Computed values

paraelectric LN was studied in DFT-PBEsol, where its lattice constant a equals 5.183 Å, its lattice constant c equals 13.65 Å, its density equals 4.639 g/cm³, its mean distance to the nearest neighbour equals 1.970 Å and its shortest distance from Nb to another atom equals 1.981 Å. As measured, it has a = 5.138, c = 13.499 Å (diffraction). As measured, LiNbO3 (R3c) has a density of 4.64 g/cm³ (298 K). NaNbS2 (space group P6_3/mmc) (+3% biaxial (10-10) strain at constant perpendicular cell length) was studied in DFT-PBEsol (remark: doubtful), where its mean electron mass equals 0.55 m_e. Within PET-OMAD-S (machine-learned potential), TaNbSb2 (space group Imm2) (remark: without LO-TO splitting) is found to have a top optical phonon of 248 cm-1. Pd2PtNi5 (space group Cmmm) (lattice fixed to that of Fe2PtNi5) was studied in DFT-PBEsol, where its net moment equals 0.52 μB/atom. Li2BiNbO6 (space group Amm2) (uniaxial strain ∥ [010]: -3%) was studied in DFT-PBE (remark: doubtful: the gap is so narrow that the bands may be inverted), where its mean electron mass equals 0.65 m_e. LiInO2 (space group P4/mmm) (at 10 GPa) was studied in vdW-DF2, where its density of states within about 0.2 eV of the Fermi level equals 0.127 states/eV per atom. alpha-Sn (space group Fd-3m) was studied in vdW-DF2, where its volume equals 41.5 Å³/atom. When Sn (Fd-3m) is measured, the volume is 34.19 Å³/atom (diffraction). PtZnO2 (space group P4/nmm) was studied in rev-vdW-DF2 (remark: doubtful), where its mean electron mass equals 0.20 m_e. aluminum was studied in LAK, where its bulk modulus equals 96 GPa. Measurements on Al (Fm-3m) find a bulk modulus of 72.2 GPa (300 K). Sn7Ge2Si7 (space group P3m1) was studied in r2SCAN+rVV10, where its calculated band gap equals 0.00 eV. Within MACE-MPA-0 (machine-learned potential), GeV4C4Sn (space group Imm2) (remark: without LO-TO splitting) is found to have a top optical phonon of 546 cm-1. ScTiN2 (space group P4mm) was studied in DFT-PBE, where its energy of formation equals -1.82 eV/atom.